Calculated properties

| crystal | space group | system | method | volume per atom [Å3/atom] | expt. |
|---|---|---|---|---|---|
| ScTe | Fm-3m | - | LDA | 23.8 | ScTe (P63/mmc): volume = 24.71 Å³/atom (293 K, diffraction) |
| BaSrTa2O6 | Amm2 | +1.6% uniaxial strain along [100] | PET-MAD-S 1.6 (machine-learned potential) | 13.4 | - |
| TiNb | Cmmm | - | r2SCAN+D3(BJ) | 17.1 | - |
| GeSi2O6 | C222 | -0.5% biaxial strain in the (001) plane | rigid-ion Morse (force field) | 14.8 | - |